ordered Al₀.₇₅Ga₀.₂₅P₀.₅As₀.₅ (No. 139) by HSE06 hybrid DFT -> density of states within about 0.4 eV of the Fermi level 0.323 states/eV per atom
1T-niobium(IV) sulfide (No. 164), substitutional Li on the Nb site, 1 in 9 by BEEF-vdW -> density of states within about 0.4 eV of the Fermi level 0.413 states/eV per atom
γ-molybdenum monocarbide (No. 187), substitutional Sn on the Mo site, 1 in 18 by r2SCAN+SOC -> density of states within about 0.4 eV of the Fermi level 0.277 states/eV per atom
LaPd₂GaGe (No. 129), neutral vacant Pd site (5-fold site), 30-atom cell by optB88-vdW -> density of states within about 0.4 eV of the Fermi level 0.681 states/eV per atom
RbNpCuS₃ (No. 63) by PBEsol+SOC -> density of states within about 0.4 eV of the Fermi level 0.852 states/eV per atom, largest spin moment on one atom 2.782 μB, largest orbital moment on one atom, in size 2.969 μB
Sc₂₀TaGe₁₁ (No. 38) by HISS -> density of states within about 0.4 eV of the Fermi level 0.433 states/eV per atom
Y₅Ru₂Au (No. 69), substitutional Ag on the Au site, 1 in 4 by optB88-vdW -> density of states within about 0.4 eV of the Fermi level 0.811 states/eV per atom
Sr₂Pd₃InGe₄ (No. 21), substitutional Sb on the Ge site (site 2 of 3), 1 in 12 by DFT (PBEsol) -> density of states within about 0.4 eV of the Fermi level 0.418 states/eV per atom
Mn₃CuSn₂S₈ (No. 160), neutral Cu-on-S antisite defect (4-fold site), 28-atom cell by r2SCAN meta-GGA (remark: doubtful: it relaxed to a cell whose proportions differ from the given one's by over 8%) -> density of states within about 0.4 eV of the Fermi level 0.258 states/eV per atom, spin polarisation near the Fermi level 49.67 %, net spin moment of the cell 27.85 μB, largest spin moment on one atom 4.265 μB
In₃NPSb (No. 8), neutral vacant In site (site 5 of 6), 36-atom cell by r2SCAN+D3(BJ) -> density of states within about 0.4 eV of the Fermi level 0.127 states/eV per atom
ZrVB₄ (No. 191) by HISS -> density of states within about 0.4 eV of the Fermi level 0.246 states/eV per atom
MnPd₆Al (No. 123), neutral Al-on-Mn antisite defect, 32-atom cell by DFT (PBEsol) -> density of states within about 0.4 eV of the Fermi level 0.786 states/eV per atom, spin polarisation near the Fermi level 9.10 %, net spin moment of the cell 11.61 μB, largest spin moment on one atom 3.772 μB
Ba₃RuFe₂O₉ (No. 164) by r2SCAN meta-GGA -> density of states within about 0.4 eV of the Fermi level 0.197 states/eV per atom, spin polarisation near the Fermi level 39.42 %, largest spin moment on one atom 3.686 μB
L12 Fe3Pt (Pm-3m) by HSE06 hybrid DFT (remark: doubtful: the cells may be in different spin or electronic states, so their differences needn't come from the stated change) -> density of states within about 0.4 eV of the Fermi level 0.637 states/eV per atom, spin polarisation near the Fermi level -71.73 %
NbMo₃SSe₇ (No. 156), substitutional Cl on the S site, 1 in 4 by r2SCAN+rVV10 -> density of states within about 0.4 eV of the Fermi level 0.276 states/eV per atom
trimanganese silicide (No. 166) by SOGGA11 -> density of states within about 0.4 eV of the Fermi level 1.327 states/eV per atom, spin polarisation near the Fermi level 47.62 %, largest spin moment on one atom 1.626 μB [measured: Mn3Si (Fm-3m): ordered moment 1.72 μB (single crystal, for Mn, single-crystal neutron diffraction)]
La2RhZn3 (Pmm2), Pd substituting for Rh, 1 in 4 by r2SCAN+rVV10 -> density of states within about 0.4 eV of the Fermi level 0.704 states/eV per atom
ordered Sn₀.₄₃₇₅Si₀.₀₆₂₅Ge₀.₅ (No. 8), neutral vacant Ge site (site 8 of 8), 48-atom cell by r2SCAN meta-GGA (remark: doubtful: a label or description may not fit the structure that was computed) -> density of states within about 0.4 eV of the Fermi level 0.148 states/eV per atom
Sc₃InS (No. 166) by r2SCAN+D3(BJ) -> density of states within about 0.4 eV of the Fermi level 0.568 states/eV per atom
Zr2AuAl2 (P4/mbm), Pt substituting for Au, 1 in 8 by HSE06 hybrid DFT -> density of states within about 0.4 eV of the Fermi level 0.291 states/eV per atom
kotulskite (palladium monotelluride), substitutional P on the Te site, 1 in 16 by r2SCAN meta-GGA -> density of states within about 0.4 eV of the Fermi level 0.493 states/eV per atom
Ge₆C (No. 160) by DFT (PBEsol) -> density of states within about 0.4 eV of the Fermi level 0.123 states/eV per atom
ScB₂C (No. 51), substitutional N on the C site, 1 in 8 by DFT (PBEsol) -> density of states within about 0.4 eV of the Fermi level 0.247 states/eV per atom
Mg5Y3 (Cmmm), Ca substituting for Mg (site 3 of 3), 1 in 20 by r2SCAN meta-GGA -> density of states within about 0.4 eV of the Fermi level 0.786 states/eV per atom